First-principles data

rev-vdW-DF2 run on rock-salt GeSe finished: volume = 22 Å³ per atom [experimental value: GeSe (Pnma): volume = 22.91 Å³/atom (diffraction)]
GGA-PBE run on GeO2 in Cc, +1.5% biaxial strain in the (001) plane finished: volume = 17 Å³ per atom [experimental value: unstrained GeO2 (P42/mnm): volume = 9.21 Å³/atom (diffraction)]
PBE0 run on Al4AsSb3 in R3m, +1% biaxial strain in the (0001) plane finished: calculated band gap = 1.7 eV
GGA-PBE run on HfZrTiSiO8 in I-4m2, +1.6% biaxial strain in the (001) plane, other dimensions held finished: mean distance to the nearest neighbour = 1.810 Å, shortest distance from Ti to its first shell of neighbours = 1.813 Å, longest distance from Ti to its first shell of neighbours = 1.813 Å
GGA-PBEsol run on WVCN in P3m1 finished: formation energy = -0.7 eV per atom
HSEsol run on cubic HfPbO3 in Pm-3m, started as Pmmm (remark: doubtful: it includes the strain energy of another functional's geometry) finished: energy relative to the Pm-3m structure = 0.01 meV/atom
PBEsol+D3(BJ) run on InSbSe3 in R3m finished: volume = 24 Å³ per atom
r²SCAN run on Te2Ta2O9 in Fdd2 finished: calculated band gap = 3.2 eV
r²SCAN run on MoHf3Si4 in Pm finished: net magnetic moment = 0.1 μB per atom
AM05 run on CdZnHg3SeTe4 in Cm, +0.8% biaxial strain in the (010) plane finished: calculated band gap = 0.0 eV
MACE-MPA-0 (machine-learned potential) run on CoSb6Te2 in P-62m finished: volume = 27 Å³ per atom
GGA-PBE run on Pb3Se2Te in Immm, -2.4% uniaxial strain along [010] finished: calculated band gap = 0.3 eV
HSE06@PBE run on HfSiO4 in Fmmm finished: calculated band gap = 5.9 eV [experimental value: HfSiO4 (amorphous): band gap = 6.0 eV]
PET-OMat-S (machine-learned potential) run on ZrHfN2 in P-6m2 finished: bulk modulus = 237 GPa
HSE06@PBE run on HfGeO4 in I-4m2, on the lattice of HfSiO4 finished: calculated band gap = 5.7 eV
GGA-PBE run on Al2YScO6 in P-3m1, at 5 GPa finished: volume = 11 Å³ per atom
PET-OMat-S (machine-learned potential) run on SnSiC2 in P3m1 finished: formation energy = 0.9 eV per atom
PET-OMAD-S (machine-learned potential) run on Cd4Se3Te in P3m1, -1.2% biaxial strain in the (0001) plane finished: energy relative to the unstrained cell = 2.118 meV/atom, mean in-plane stress, positive in tension = -0.976 GPa
LDA run on Sb2SeTe2, sheet, +2.4% biaxial strain in its plane (remark: doubtful) finished: electron affinity = 4.7 eV
MACE-MPA-0+D3(BJ) (machine-learned potential) run on AlGa2InO6 in R3 (remark: without LO-TO splitting) finished: highest zone-center phonon frequency = 670 cm⁻¹
PBE+D3(BJ) run on VPtTe4 in P2/m, -0.75% uniaxial strain along [001] finished: lattice constant a = 5.662 Å, lattice constant b = 3.848 Å, lattice constant c = 6.797 Å, density = 8.483 g/cm³, mean distance to the nearest neighbour = 2.693 Å, shortest distance from Te to its first shell of neighbours = 2.680 Å
LDA run on Zn3Cd2MgSe6 in P31m, +2.4% uniaxial strain along [1-100] finished: volume = 24 Å³ per atom
MACE-MPA-0 (machine-learned potential) run on ScSi2TaO8 in I-4m2, +1.5% biaxial strain in the (110) plane, other dimensions held finished: energy relative to the unstrained cell = 7.371 meV/atom, mean in-plane stress, positive in tension = 7.090 GPa
GGA-PBE run on Ruddlesden-Popper PbBa2O4, +5.4% shear strain between [001] and [110] finished: lowest optical phonon at the zone centre (negative if imaginary) = 58.69 cm⁻¹, mean electronic relative permittivity = 5.192, long-wavelength refractive index (mean over directions) = 2.279